First-principles data

Experiment gives CoRbF3 (Pm-3m) a = 4.116 Å (perovskite). r²SCAN+D3 predicts that perovskite CoRbF3 has a cell parameter a of 4.097 angstrom.
DFT-PBEsol gives ZnEu2BaO5 (Pnma) a formation energy from the elements of -2.6 eV per atom.
When HgPt (tetragonal, P4/mmm) is measured, the Debye temperature is 206 K (from recoil-free fraction, in two-phase HgPt/Hg2Pt sample, 199Hg Mössbauer spectroscopy). MS2 predicts that L10 HgPt has a P-wave velocity of 3.53 km/s, a shear-wave speed of 1.47 km/s and a Debye temp. of 191 K.
Experimentally, CrYO4 (I41/amd) has a volume of 13.17 Å³/atom (diffraction). r²SCAN+D3 predicts that CrYO4 (I41/amd) (remark: D3 may have made this false) has an atomic volume of 13 Å^3/atom.
DFT-PBEsol predicts that tetragonal TbPO4 has a NAC-corrected ω_max at Γ of 1158 cm^-1.
Measurements on Cu2Mg (Fd-3m) find a = 7.04 Å (Cu2Mg type (C15)). DFT-r2SCAN predicts that cubic Laves phase Cu2Mg has a cell parameter a of 6.957 angstrom.
Experimentally, ErBiW2O9 (Pnma) has a volume of 13.79 Å³/atom (293 K, diffraction). r²SCAN0 gives ErBiW2O9 (Pnma) an atomic volume of 13 Å^3/atom.
Experiment gives CdTl4I6 (P4/mnc) a band gap of 2.8 eV (direct). r²SCANh predicts that CdTl4I6 (P4/mnc) (r2SCAN+rVV10 optimized structure) has a calculated smallest direct band-gap energy Eg,dir of 2.82 eV.
Measurements on NiSc (Pm-3m) find a formation enthalpy of -89.3 kJ/mol, or -0.463 eV per atom (give or take 0.024, by direct synthesis calorimetry). PET-OMATPES (a learned potential that was trained on r²SCAN), at its own relaxed structure and not DFT's predicts that NiSc (Pm-3m) has a formation energy from the elements of -0.5 eV per atom.
In the lab, CuYb2BaO5 (Pnma) shows a bulk modulus of 170 GPa. PET-OMat, Reuss's bound at 300 K, on a structure that the potential relaxed and DFT didn't gives CuYb2BaO5 (Pnma) a B0 of 114 GPa.
Experimentally, RbH (Fm-3m) has a formation enthalpy of -52.3 kJ/mol, or -0.271 eV/atom (powder, tabulated standard enthalpy of formation). revTPSS gives NaCl-type RbH a formation energy from the elements of -0.2 eV per atom.
Measurements on LiIO3 (P63) find a formation enthalpy of -120.31 kcal/mol (298 K). r²SCAN+rVV10 predicts that LiIO3 (P63) has a formation energy from the elements of -1.1 eV per atom.
In the lab, ThOTe (P4/nmm) shows an optical gap of 1.45 eV (at an unstated temperature, by optical absorption, on a single crystal). optB88-vdW gives ThOTe (P4/nmm) a calculated energy gap of 0.4 eV.
DFT-HSE06 gives sursassite Mn2Al3Si3O14H3 a Mn spin moment of 4.29 μ_B.
In experiments on Na3PS4 (P-421c), a = 6.952, c = 7.076 Å (tetragonal). r²SCAN+D4 predicts that tetragonal Na3PS4 (P-421c) has a cell parameter a of 6.883 angstrom and a c of 7.064 angstrom.
Measurements on CsSmGeSe4 (P212121) find a = 6.707, b = 7.067, c = 18.334 Å (298 K, diffraction, on the paper's own axes). DFT (LDA) gives CsSmGeSe4 (P212121) a cell parameter a of 6.604 angstrom, a cell parameter along the b axis of 6.929 angstrom and a c of 17.846 angstrom.
In the lab, Y2S3 (P21/m) shows a cohesive energy of 5.91 eV per atom (heats of formation). r²SCAN+rVV10 gives delta-Y2S3 (P21/m) a cohesive energy of 6.00 eV per atom.
As measured, TiO2 (P42/mnm) has a volume of 10.39 Å³/atom (diffraction). BEEF-vdW predicts that rutile TiO2 (P42/mnm) has an atomic volume of 11 Å^3/atom.
Experimentally, AlNb2C (P63/mmc) has a longitudinal speed of sound of 7.12 km/s (by ultrasonic pulse echo, on a polycrystal), a transverse speed of sound of 4.306 km/s (polycrystal, ultrasonic speeds of sound) and a Debye temperature of 577 K (211 MAX phase, from elastic constants). vdW-DF-cx predicts that AlNb2C MAX phase has a P-wave velocity of 7.28 km/s, a shear-wave speed of 4.30 km/s and a Debye temp. of 581 K.
In the lab, SnGa4Se7 (Pc) shows a band gap of 2.55 eV. DD-r²SCANH with spin-orbit coupling gives SnGa4Se7 (Pc) (r2SCAN+rVV10 optimized structure) a calculated energy gap of 2.9 eV.
In experiments on SnGa2GeS6 (Fdd2), the volume is 23.79 Å³/atom (298 K, diffraction). OFR2 gives SnGa2GeS6 (Fdd2) an atomic volume of 24 Å^3/atom.
optB86b-vdW predicts that Bi3O4Cl (C2/c) has a cell parameter a of 19.252 angstrom, a cell parameter along the b axis of 5.690 angstrom, a c of 5.697 angstrom and a β angle of 107.01 deg.
MS2 predicts that Al2BeO4 (Pnma) has a C33 of 525 GPa, a C44 of 147 GPa and a C66 of 147 GPa.
In the lab, Cr7C3 (Pnma) shows a volume of 9.63 Å³/atom (diffraction). B3LYP gives Cr7C3 (Pnma) an atomic volume of 11 Å^3/atom.
In the lab, Fe3Si (Fm-3m) shows a = 5.64 Å. revPBE predicts that Fe3Si (Fm-3m) has a cell parameter a of 5.635 angstrom.
BLYP gives Sn7Ru3 (Im-3m) a formation energy from the elements of 0.0 eV per atom.
RPBE gives Gd2O3 (Ia-3) a Gd spin moment of 6.81 μ_B.
Measurements on GaPd (P213) find a formation enthalpy of -143 kJ/mol (give or take 0.024, by high-temperature direct synthesis calorimetry). PET-OMat (a learned potential that was trained on PBE), at its own relaxed structure and not DFT's gives B20 GaPd a formation energy from the elements of -0.7 eV per atom.
Experimentally, LiBr (Fm-3m) has a shear modulus of 15.06 GPa (rock salt, 295 K, Hill average of single-crystal elastic constants, ultrasonic pulse), a Young's modulus of 37.67 GPa (NaCl structure, polycrystal, 298 K, Voigt-Reuss-Hill average of single-crystal constants, from single-crystal elastic constants), a Poisson's ratio of 0.253 (rock salt, 295 K, Hill average of single-crystal elastic constants, ultrasonic pulse), a C11 of 39.4 GPa (300 K) and a C12 of 18.8 GPa (single crystal, 298 K). PBE+D3 gives rocksalt LiBr a G_iso of 21.1 GPa, a Young's modulus of a randomly oriented polycrystal of 51.7 GPa, a polycrystalline Poisson's ratio ν of 0.222, a C11 of 57.4 GPa, a C12 of 17.7 GPa and a C13 of 17.7 GPa.
In experiments on EuS (Fm-3m), the saturation moment per atom is 3.4 μB (powder, saturation magnetization extrapolated to 0 K). optB88-vdW predicts that rock-salt EuS (Fm-3m) has a magnetization M of 3.5 μB per atom.
HSEsol gives YbCl2 (Pbca) a calculated smallest direct band-gap energy Eg,dir of 3.39 eV.
Measurements on Cr2MgO4 (Cmcm) find a bulk modulus of 185.4 GPa (with its pressure derivative fixed at 4, by x-ray diffraction under pressure). vdW-DF2 predicts that CaTi2O4-type Cr2MgO4 has a B0 of 169 GPa.